First-principles data

Within SevenNet-0 (machine-learned potential), KAgTe [No. 194] is found to have an atomic volume of 33.6 Å³/atom.
KBaHf2O6 [No. 225] was studied in PET-OMat-S (machine-learned potential), where its atomic volume equals 14.7 Å³/atom.
Within HSE06 hybrid DFT, Zr3TiBi2Sb2 [No. 156] is found to have an atomic volume of 24.5 Å³/atom.
SrThCl6 [No. 148] was studied in SG4, where its atomic volume equals 34.6 Å³/atom.
Within PET-MAD-S 1.6 (machine-learned potential), epsilon-tantalum nitride [No. 189] is found to have an atomic volume of 11.5 Å³/atom. As measured, it has a volume of 11.34 Å³/atom (diffraction).
Within PBEsol+D3, Rb2SrSnS4 [No. 121] is found to have an atomic volume of 27.6 Å³/atom.
Within optB88-vdW, AlPGeS [No. 156] is found to have an atomic volume of 22.4 Å³/atom.
Within DFT (PBEsol), Ta5Pb [No. 65] is found to have an atomic volume of 18.4 Å³/atom.
TeSe2 [No. 5] was studied in PET-MAD-S 1.6+D3(BJ) (machine-learned potential) (remark: doubtful: it relaxed to a cell whose proportions differ from the given one's by over 8%), where its atomic volume equals 28.8 Å³/atom.
CuSnBi [No. 186] (under 1 GPa) was studied in HSE06 hybrid DFT (remark: doubtful: it relaxed to a cell whose proportions differ from the given one's by over 8%), where its atomic volume equals 24.3 Å³/atom.
HfPtPdCu [No. 119] (+0.8% (001) biaxial strain) was studied in HSE06 hybrid DFT, where its atomic volume equals 15.5 Å³/atom.
Within optB88-vdW, SbAsS2F2 [No. 31] is found to have an atomic volume of 17.7 Å³/atom.